First-principles data

LaCuIn3 (I4mm), (100) surface, 4.5 Å film by DFT (PBEsol) -> surface energy γ 0.96 J/m^2
TiO$_{2}$ (Pnma, No. 62), (001) slab, film 18.1 angstroms in thickness by WC (remark: doubtful: it includes the strain energy of another functional's geometry) -> surface energy γ 0.81 J/m^2; vs expt.: TiO2 (rutile, P42/mnm): mean surface energy = 2.2 J/m² (calorimetry)
NiO (R-3m, No. 166) by hybrid DFT (HSE06) -> computed maximum bandgap in the neighbourhood of the Fermi energy 4.632 eV, computed energy gap between occupied and unoccupied states 4.632 eV, maximum site-projected spin moment 1.688 Bohr magnetons; vs expt.: band gap = 3.5 eV (4 K, optical reflectivity), ordered moment = 2 μB (rhombohedral, for Ni, neutron diffraction)
MgCdS2 (Pmc21) by HISS+SOC -> computed direct band gap 3.732 eV
CaAgGa4 (C2/m), (110) surface, 15.3 Å film by DFT (LDA) -> density of states N(E) averaged over approximately E$_{F}$ ± 0.2 eV 0.373 states/eV per atom
La$_{3}$MnFeSb$_{3}$O$_{14}$ (R-3m, No. 166) by SevenNet-0 (machine-learned potential) -> volume 13.7 Å³ per atom
Mg$_{2}$Al$_{2}$S$_{2}$Se$_{3}$, neutral Se vacancy defect (3-fold site) in a sheet, simulation box of 36 atoms by DFT (r2SCAN) -> vertical distance between the top and bottom atoms 12.31 angstrom, average nearest-neighbor outward relaxation at the defect site -0.105 angstrom, largest host-atom relaxation distance 0.118 angstrom
Hf$_{2}$Ta$_{5}$MoC$_{6}$ (P1, No. 1), neutral Ta vacancy defect (site 4 of 5), simulation box of 28 atoms by DFT (r2SCAN) -> average nearest-neighbor outward relaxation at the defect site 0.055 angstrom, largest host-atom relaxation distance 0.139 angstrom
VTaO$_{4}$ (C2/m, No. 12), neutral Ta self-interstitial, simulation box of 36 atoms by DFT (PBEsol) -> total spin magnetic moment of the cell 16.97 Bohr magnetons, maximum site-projected spin moment 1.928 Bohr magnetons
Cd$_{18}$Se$_{6}$Te$_{11}$S (P31m, No. 157) by B1WC -> computed maximum bandgap in the neighbourhood of the Fermi energy 1.114 eV, computed energy gap between occupied and unoccupied states 1.114 eV
MgYAl$_{4}$ (Immm, No. 71), (100) slab, film 11.2 angstroms in thickness by DFT (PBEsol) -> density of states N(E) averaged over approximately E$_{F}$ ± 0.2 eV 0.544 states/eV per atom
Y4TeSe2 (R-3m), neutral Se vacancy, 28-atom cell, from the pure elements by MS0 (remark: doubtful: it includes the strain energy of another functional's geometry) -> energy of formation 4.18 eV
La$_{2}$PdCu$_{3}$As$_{4}$ (P-4m2, No. 115), Y substitutional on La, 1 of 8 replaced by r²SCAN+SOC (remark: doubtful: it includes the strain energy of another functional's geometry) -> substitution energy 0.76 eV
MgSc$_{2}$Sn (P4/mmm, No. 123), neutral Sn vacancy defect, simulation box of 32 atoms by hybrid DFT (HSE06) -> density of states N(E) averaged over approximately E$_{F}$ ± 0.4 eV 0.820 states/eV per atom
IrCo$_{3}$Al$_{4}$ (P4/mmm, No. 123), neutral Al-on-Co antisite defect (site 3 of 3), simulation box of 32 atoms by DFT (PBEsol) (remark: doubtful: the average over energy may be far from the value at the Fermi level itself, and can even change the other way) -> density of states N(E) averaged over approximately E$_{F}$ ± 0.4 eV 0.441 states/eV per atom
CaZnO$_{2}$ (P3$_{1}$21, No. 152), Ag substitutional on Zn, 1 of 9 replaced by WC (remark: doubtful: it includes the strain energy of another functional's geometry) -> substitution energy 3.56 eV
HfVS$_{2}$Se$_{2}$ (Cm, No. 8), 2D sheet, 1 monolayer by r²SCAN+D3(BJ) -> ⟨d$_{NN}$⟩ 2.469 angstrom, vertical distance between the top and bottom atoms 3.060 angstrom, lattice parameter a 3.525 angstrom, unit-cell edge length b 6.105 angstrom
La$_{2}$CuSi (R3m, No. 160) by HISS -> computed bandgap energy 0.00 eV
PtAg$_{2}$ (P-3m1, No. 164), (10-11) slab, film 6.9 angstroms in thickness by HISS -> computed bandgap energy 0.00 eV
Ta$_{2}$Nb$_{9}$ (C2/m, No. 12), neutral Nb vacancy defect (site 4 of 5), simulation box of 33 atoms by OFR2 -> density of states N(E) averaged over approximately E$_{F}$ ± 0.4 eV 1.366 states/eV per atom
ZrVMn$_{4}$ (F-43m, No. 216), neutral Zr vacancy defect, simulation box of 24 atoms by PBEsol+DMFT -> largest lasting magnetic moment of any d shell in the paramagnetic regime 0.819 Bohr magnetons, max. instantaneous d moment 2.205 Bohr magnetons
Li$_{2}$PbGeCl$_{6}$ (R3, No. 146) by PET-OMAD-S (machine-learned potential) -> bulk modulus B$_{0}$ 18 GPa
V$_{6}$RuCo (Pm-3, No. 200) by DFT (PBEsol) -> density of states N(E) averaged over approximately E$_{F}$ ± 0.4 eV 0.916 states/eV per atom
NbIrCo$_{2}$ (P4/mmm, No. 123), Mn substitutional on Co, 1 of 16 replaced by DFT (r2SCAN) -> density of states N(E) averaged over approximately E$_{F}$ ± 0.4 eV 0.636 states/eV per atom, degree of spin polarisation around E$_{F}$ -54.92 %, total spin magnetic moment of the cell 15.86 Bohr magnetons, maximum site-projected spin moment 3.398 Bohr magnetons
Cs$_{2}$NaScH$_{6}$, film, in (110) orientation,, ≈9 Å thick, H → F substitution at the outermost H sites by hybrid DFT (HSE06) -> CBM depth below vacuum 1.77 eV
Ag$_{3}$AsSe$_{4}$ (Pmn2$_{1}$, No. 31), (100) slab, film 4.0 angstroms in thickness by DFT (r2SCAN) -> ionization potential (IP) 5.43 eV
Nb5Ru6Pt (Immm) by OFR2 (remark: doubtful: it includes the strain energy of another functional's geometry) -> formation energy -0.27 eV/atom
TaFe2Pb3O9 (P-3m1), neutral Pb vacancy (site 2 of 2), 30-atom cell, from the pure elements by hybrid DFT (HSE06) (remark: doubtful: it includes the strain energy of another functional's geometry) -> energy of formation 4.25 eV
Nb$_{4}$N$_{5}$ (I4/m, No. 87), (100) slab, film 10.2 angstroms in thickness by HISS+SOC (remark: doubtful: it includes the strain energy of another functional's geometry) -> surface energy γ 2.13 J/m^2
ZrTiVN$_{4}$ (Cmc2$_{1}$, No. 36) by DFT (r2SCAN) (remark: doubtful: the cell and its end members may not have kept one structure) -> mixing enthalpy with respect to Cmcm ZrTi$_{2}$N$_{4}$ and Cmcm ZrV$_{2}$N$_{4}$ -12.37 meV atom⁻¹
Zn$_{3}$HgS$_{3}$Se (Amm2, No. 38) by DFT (PBEsol) -> m$_{h}$* (harmonic average over directions) 0.247 m_0
U$_{2}$W (I4/mmm, No. 139), neutral U vacancy defect, simulation box of 27 atoms by DFT (PBEsol) -> density of states N(E) averaged over approximately E$_{F}$ ± 0.4 eV 2.039 states/eV per atom